Calculated properties

GGA-PBEsol predicts that MoPt2 (Immm) has a density of states within about 0.2 eV of the Fermi level of 0.594 states/eV per atom and a mean Fermi velocity of 5.470 10⁵ m/s.
PET-MAD-S 1.6 (machine-learned potential) predicts that an atomically thin sheet of 2H-WTe2 (P6_3/mmc) (1 layer) (remark: doubtful: it includes the strain energy of another functional's geometry) has a formation energy of -0.07 eV per atom.
In experiments on ScS (Fm-3m), the band gap is 0 eV (metallic, no gap). GGA-PBE predicts that rock-salt ScS (Fm-3m) has a computed band gap of 0.00 eV.
PBE+D3(BJ) predicts that PbGe (F-43m) has a computed band gap of 0.00 eV.
PBE0@PBE gives Mg3B2O6 (Pnnm) a computed widest gap near the Fermi level of 7.999 eV and a computed gap between filled and empty levels of 7.999 eV.
LDA predicts that ordered Ge2.5Si1.5C (Cm) (remark: doubtful: it includes the strain energy of another functional's geometry) has a formation energy of 0.36 eV per atom.
PBE+D3(BJ) predicts that a (11-20)-oriented Ga2AlPAs2 surface (P3m1) (5.9 Å film) has an ionization potential of 5.24 eV.
When ZrNCl (R-3m) is measured, the band gap is 3.0 eV. PBE+D2 gives ZrNCl (R-3m) a computed band gap of 1.76 eV.
optB88-vdW predicts that a Bi-on-Te substitution (Bi_Te) (next to 3 W) in ordered W0.5Mo0.5Te2 (P-6m2) (6.25% Bi) has a computed widest gap near the Fermi level of 0.587 eV and a computed gap between filled and empty levels of 0.000 eV.
r²SCAN predicts that a (11-20)-oriented TaNbCN surface (R-3m) (6.3 Å film) (remark: doubtful: it includes the strain energy of another functional's geometry) has a surface energy of 2.91 J/m².
LDA predicts that an atomically thin sheet of BiSbSe2I2 (Pmc2_1) (1 layer) has an ionization potential of 5.94 eV.
PBE+D3(BJ) gives an atomically thin sheet of Zr3S4Se2 (C2/m) (2 layers) a cleavage energy of 0.43 J/m².
r²SCAN predicts that a (100)-oriented MgFeF4 surface (Cmmm) (10.0 Å film) has a work function of 5.06 eV.
GGA-PBE predicts that a (110)-oriented film of PtNiSi2 (about 9 Å thick, with Ru for the outermost Ni) has a work function of 4.88 eV.
GGA-PBEsol gives a neutral Se-on-Pt antisite in a sheet of SnPtTeSSe2 (36-atom cell) (remark: doubtful) an electron affinity of 4.44 eV.
PET-OMat-S (machine-learned potential) predicts that a (010)-oriented GaAlSe3 surface (Cc) (13.7 Å film) has a surface energy of 0.33 J/m².